ScIrCoO6 (space group P312), on the lattice of LaIrCoO6 / MACE-MPA-0 (machine-learned potential) (remark: without LO-TO splitting) / highest zone-center phonon: 595 cm⁻¹
Ti2IrAg (space group P4/mmm) / DFT (PBEsol) / elastic constant C44: 76.30 GPa
trigonal NiAuAl2 (space group #156) / SevenNet-l3i5 (machine-learned potential) (remark: without LO-TO splitting) / highest zone-center phonon: 377 cm⁻¹
trigonal BeMg3SeTe3 (space group #156) / DFT (PBEsol) / elastic Debye temperature: 213.1 K
tetragonal Mo2IrSi3 (space group #123) / HSE06 hybrid DFT (remark: doubtful: it includes the strain energy of another functional's geometry) / formation energy: -0.24 eV per atom
trigonal Ca2CoZnO2Se2 (space group #156) / SevenNet-0 (machine-learned potential) (remark: not the ground state) / elastic constant C44: 24.20 GPa / Poisson's ratio (Hill average): 0.329 / longitudinal speed of sound in a polycrystal: 4.770 km/s / transverse speed of sound in a polycrystal: 2.408 km/s / elastic Debye temperature: 299.9 K
GdVO4 (space group I41/amd) / SOGGA / magnetic moment: 1.17 μB per atom
cubic LiZrRuP (space group #216) / DFT (PBEsol) / elastic constant C44: 82.00 GPa / Poisson's ratio (Hill average): 0.330 / longitudinal speed of sound in a polycrystal: 6.037 km/s / transverse speed of sound in a polycrystal: 3.038 km/s / elastic Debye temperature: 422.7 K
orthorhombic YInO3, under biaxial strain of -0.8% in the (010) plane / HSE06 hybrid DFT / calculated band gap: 4.33 eV; vs experimental value: unstrained YInO3 (P63cm): band gap = 3.8 eV (powder, diffuse reflectance edge)
monoclinic ZrTiSb2O (space group #12) / PBEsol+DMFT / largest lasting moment of a d shell in the paramagnet: 0.257 μB / largest instantaneous moment of a d shell: 1.552 μB / mass enhancement of the quasiparticles: 1.275
In5PAs3Sb (space group Imm2) / GFN1-xTB (tight binding) / volume: 29.0 Å³ per atom
tetragonal BiTe3 (space group #123) / N12-SX (remark: doubtful) / density of states within about 0.2 eV of the Fermi level: 0.451 states/eV per atom